{"formula": "BaSrBiSb5", "sg": "P4/mmm", "xc": "MACE-MPA-0 (machine-learned potential)", "mean atomic volume [Å³/atom]": 31.1}
{"formula": "tetragonal CuO", "sg": "P4₂/mmc", "observed": "CuO (C2/c): volume 10.11 Å³/atom (diffraction)", "xc": "SevenNet-l3i5 (machine-learned potential)", "mean atomic volume [Å³/atom]": 11.1}
{"formula": "trigonal Al₆N₃AsP₂", "sg": "P31m", "xc": "PET-OMAD-S (machine-learned potential)", "mean atomic volume [Å³/atom]": 15.3}
{"formula": "orthorhombic Sc₂InGaAl₂N₆", "sg": "Amm2", "xc": "DFT (PBE)", "mean atomic volume [Å³/atom]": 10.6}
{"formula": "purple plague (Al₂Au)", "sg": "Fm3̄m", "observed": "volume 18.00 Å³/atom (diffraction)", "xc": "DFT (PBEsol)", "mean atomic volume [Å³/atom]": 18.0}
{"formula": "rhombohedral KTaO₃", "sg": "R3̄", "observed": "KTaO3 (Pm-3m): volume 12.69 Å³/atom (298 K, diffraction)", "xc": "DFT (PBE)", "mean atomic volume [Å³/atom]": 15.7}
{"formula": "cubic ordered IrAl₀.₂₅Ga₀.₇₅", "sg": "Im3̄m", "xc": "r2SCAN+rVV10", "mean atomic volume [Å³/atom]": 13.7}
{"formula": "cubic Ba₂TiSnO₆", "sg": "Fm3̄m", "xc": "MS2", "mean atomic volume [Å³/atom]": 13.4}
{"formula": "monoclinic Al₂GeSiO₇", "sg": "Cm", "xc": "r2SCAN meta-GGA", "mean atomic volume [Å³/atom]": 10.4}
{"formula": "Ta2CuAl", "sg": "Pmmm", "xc": "PET-OMAD-S (machine-learned potential)", "mean atomic volume [Å³/atom]": 15.4}
{"formula": "Ti4N4SO", "sg": "Cm", "xc": "AM05", "mean atomic volume [Å³/atom]": 16.7}
{"formula": "orthorhombic CsI₃", "sg": "Pnma", "observed": "volume 47.45 Å³/atom (diffraction)", "xc": "PET-OMAD-S (machine-learned potential)", "mean atomic volume [Å³/atom]": 46.2}
{"formula": "rhombohedral LaGaO₃", "observed": "volume 11.91 Å³/atom (diffraction)", "xc": "DFT (PBEsol)", "mean atomic volume [Å³/atom]": 11.7}
{"formula": "trigonal Mg₂Zn₂S₃Se", "sg": "P3m1", "xc": "SevenNet-l3i5 (machine-learned potential)", "mean atomic volume [Å³/atom]": 22.6}
{"formula": "triclinic Sb₈Se₅STe₆", "sg": "P1", "xc": "PET-OMAD-S+D3(BJ) (machine-learned potential)", "mean atomic volume [Å³/atom]": 27.0}
{"formula": "tetragonal WIrO₄", "sg": "P4̄2₁m", "xc": "DFT (PBE)", "mean atomic volume [Å³/atom]": 11.4}